Cd4 Mg1 Te5 (R-3m) by DFT-PBEsol -> volume 27 Å³/atom
Ge2 S3 Se1 (Pm) by DFT (LDA) -> volume 19 Å³/atom
Ge2 Mg1 Pt1 Sr1 (I-4m2), +1.5% biaxial strain in the (001) plane by PET-MAD-S 1.6 (machine-learned potential) -> volume 21 Å³/atom
As2 Ca1 La1 Zn2 (P-3m1) by optB88-vdW -> volume 23 Å³/atom
SO3 (P21/c) by r2SCAN+rVV10 -> volume 13 Å³/atom [experiment: volume = 13.78 Å³/atom (diffraction)]
Nb1 Sn2 V5 (P-4m2) by PET-OMat-S (machine-learned potential) -> volume 16 Å³/atom
As2 Br1 Ca4 H1 (R-3m) by DFT-r2SCAN -> volume 26 Å³/atom
Hf2 N3 W1 (I4/mmm) by HISS -> volume 11 Å³/atom
Hf1 Mg1 Pt1 Ru1 (F-43m) by DFT-PBEsol -> volume 16 Å³/atom
SnBi4S7 (P-3m1), +1.2% uniaxial strain along [11-20] by vdW-DF2 -> volume 29 Å³/atom
Ba4Ra2As3I3 (P-1) by DFT-HSE06 -> volume 44 Å³/atom
Br1 C1 La1 N2 (P2_1/m) by DFT-PBEsol -> volume 16 Å³/atom
In4GaAsP4 (Imm2) by DFT (LDA) -> volume 24 Å³/atom
Nb1 O4 Y1 (P2/c) by SevenNet-l3i5+D3(BJ) (machine-learned potential) -> volume 12 Å³/atom [experiment: Nb1 O4 Y1 (C2/c): volume = 12.36 Å³/atom (diffraction)]
Al2 Ca1 Ga4 (I4/mmm) by DFT-r2SCAN -> volume 19 Å³/atom
Mg5 Pd1 (P-62m) by DFT (LDA) -> volume 19 Å³/atom
Ba1 O3 Sn2 (C2/c) by DFT-PBEsol -> volume 20 Å³/atom
Ta3WCo2 (Fmm2) by MS0 -> volume 15 Å³/atom
As1 Au1 La1 (P3m1) by SevenNet-0 (machine-learned potential) (remark: doubtful) -> volume 24 Å³/atom
Al1 Cu1 Hf1 (P-6m2) by DFT-HSE06 -> volume 17 Å³/atom
La2InGa3Al4 (Amm2), +0.8% uniaxial strain along [001] by DFT-r2SCAN -> volume 21 Å³/atom
Ba1 Ca1 S4 (P2/c) by DFT-HSE06 -> volume 27 Å³/atom
C2 Ge1 Mo4 Sb1 (P-6m2) by PET-OMAD-S (machine-learned potential) -> volume 14 Å³/atom
Pb1 Ta2 (I4/mmm), -3.6% biaxial strain in the (110) plane by MS2 -> volume 18 Å³/atom
Cu1 Pd2 Sn4 (R-3m), +0.8% biaxial strain in the (10-10) plane by MACE-MPA-0 (machine-learned potential) -> volume 22 Å³/atom
AlB2-type TiB2 (P6/mmm), -1.2% biaxial strain in the (10-10) plane by r2SCAN-L -> volume 8 Å³/atom [experiment: unstrained TiB2 (P6/mmm): volume = 8.55 Å³/atom (diffraction)]
Hg1 Sr1 (Pm-3m) by DFT-PBEsol -> volume 30 Å³/atom [experiment: volume = 30.93 Å³/atom (diffraction)]
BaRhAsO6 (P312) by DFT (LDA) -> volume 14 Å³/atom
Fr2Li3IBr4 (Cm) by r2SCAN+D3(BJ)-ATM -> volume 33 Å³/atom
La3In2 (Immm) by DFT-HSE06 -> volume 33 Å³/atom
Zr2Sn3S7Se3 (P3m1) by HSE06+D3(BJ) -> volume 22 Å³/atom
Ge1 H1 In1 Sr1 (P3m1) by DFT-PBEsol -> volume 21 Å³/atom